Simulation summary

Sc2PdIn8 (#123), (112)-oriented surface; DFT (r2SCAN); E_vac − EF: 4.15 eV
YGa3 (#194), (10-12)-oriented surface; DFT (r2SCAN); E_vac − EF: 3.73 eV
LaInO (#129), (100)-oriented surface; r2SCAN+rVV10; E_vac − EF: 2.44 eV
CaPd2As (#62), (211)-oriented surface; DFT (r2SCAN); E_vac − EF: 3.83 eV
Sr10MnRu4O20 (#87), (001)-oriented surface; DFT (r2SCAN); E_vac − EF: 2.28 eV
Cu3Se2S (#63), (100)-oriented surface; DFT (r2SCAN); E_vac − EF: 5.50 eV
Ca2Pd2Bi (Immm), (001) surface; DFT (r2SCAN); E_vac − EF: 1.84 eV
Ag6VF12 (R-3), (11-20) surface; DFT (r2SCAN); E_vac − EF: 6.22 eV
Y2AuTe (Cmcm), (010) surface; r2SCAN+rVV10; E_vac − EF: 3.49 eV
ZrMnSi (#62), (112)-oriented surface; r2SCAN+rVV10; E_vac − EF: 4.21 eV
KPtIn6 (P4/mmm), (001) surface; DFT (r2SCAN); E_vac − EF: 2.83 eV
Ti4WC5 (#87), (001)-oriented surface; DFT (r2SCAN); E_vac − EF: 3.89 eV
B20 CoSi (#198), (110)-oriented surface, spin-unpolarized; r2SCAN+rVV10; E_vac − EF: 5.11 eV [experimental value: CoSi (P213): work function = 4.87 eV (polycrystal)]
ScCu3Ga2 (#194), (11-20)-oriented surface; DFT (r2SCAN); E_vac − EF: 4.32 eV
Zr2CAs (P63/mmc), (10-12) surface; DFT (r2SCAN); E_vac − EF: 3.26 eV
NiAs-type AlP, (11-20)-oriented surface; DFT (r2SCAN); E_vac − EF: 5.75 eV
Sc2Rh3Ge5 (C2/c), (010) surface; DFT (r2SCAN); E_vac − EF: 4.56 eV
TiTa5C6 (#12), (131)-oriented surface; DFT (r2SCAN); E_vac − EF: 3.53 eV
Y4Ni2GaGe4 (C2/m), (001) surface, no spin; DFT (r2SCAN); E_vac − EF: 2.76 eV
La2SbO (#129), (110)-oriented surface; DFT (r2SCAN); E_vac − EF: 2.12 eV
Zr6Mn7 (#12), (20-3)-oriented surface; r2SCAN+rVV10; E_vac − EF: 3.72 eV
Ni3RhAl4 (#123), (104)-oriented surface, spin-unpolarized; DFT (r2SCAN); E_vac − EF: 4.87 eV
Y3Zn4Si4 (#71), (310)-oriented surface; DFT (r2SCAN); E_vac − EF: 3.08 eV
Sc2ZrN3 (#71), (103)-oriented surface; DFT (r2SCAN); E_vac − EF: 2.10 eV
PrCu2Sn2 (#139), (103)-oriented surface; r2SCAN+rVV10; E_vac − EF: 4.08 eV
LiNi4O5 (#87), (001)-oriented surface; DFT (r2SCAN); E_vac − EF: 4.54 eV
CaY3In4 (#166), (10-10)-oriented surface; r2SCAN+rVV10; E_vac − EF: 3.34 eV
graphite (C) (#194), (0001)-oriented surface; r2SCAN+rVV10; E_vac − EF: 4.33 eV [experimental value: work function = 4.56 eV (graphite (HOPG), (0001) face, UPS secondary electron cut-off)]
Mo2CoB2 (#71), (112)-oriented surface, spin-unpolarized; DFT (r2SCAN); E_vac − EF: 4.88 eV
Co3Al2Si (P4/mmm), (110) surface; DFT (r2SCAN); E_vac − EF: 4.96 eV
Hf3C2O (#71), (011)-oriented surface; DFT (r2SCAN); E_vac − EF: 3.19 eV
Fe3Ir (#123), (311)-oriented surface; DFT (r2SCAN); E_vac − EF: 4.29 eV